Calculated properties

crystal	space group	case	lab value	functional	bulk modulus [GPa]
delafossite CuScO2	R-3m	-	-	PET-OMAD-S (machine-learned potential)	143
B1 LiH	-	-	bulk modulus = 32 GPa (polycrystal, 298 K, 7Li isotope, Voigt average of single-crystal constants, ultrasound)	DFT-PBE	36
GaBAs2	No. 115	-1.2% uniaxial deformation along [110]	-	DFT-PBEsol	98
Ba2ClF3	No. 224	-	-	DFT (LDA)	54
Li2CP2	I4/mmm	-	-	PET-OMat-S (machine-learned potential)	21
chalcopyrite GaLiSe2	-	-	-	DFT-PBEsol	39
nickeline (NiAs)	-	P = 4 GPa	-	PET-OMAD-S (machine-learned potential)	159
VYO4	No. 141	-	bulk modulus = 130 GPa (powder, high-pressure X-ray diffraction in nitrogen)	DFT-PBEsol	138
Ca2AsCl	No. 166	-	-	PBEsol+D3	39
KLi3Br4	Pm-3m	-	-	PBE+D3	24
BeCdSSe	P3m1	-	-	optB86b-vdW	61
Ti3NbN4	No. 65	-	-	DFT (r2SCAN)	303
2H-SnS2	-	-	bulk modulus = 27.9 GPa	PBE+D3(BJ)	37
K2BrCl	P4/mmm	-	-	DFT-PBEsol	17
HgZnS2	P3m1	-	-	Stillinger-Weber (force field)	87
Na2O	Fm-3m	-	bulk modulus = 55.6 GPa (synchrotron powder X-ray diffraction in a diamond anvil cell)	DFT-PBEsol	49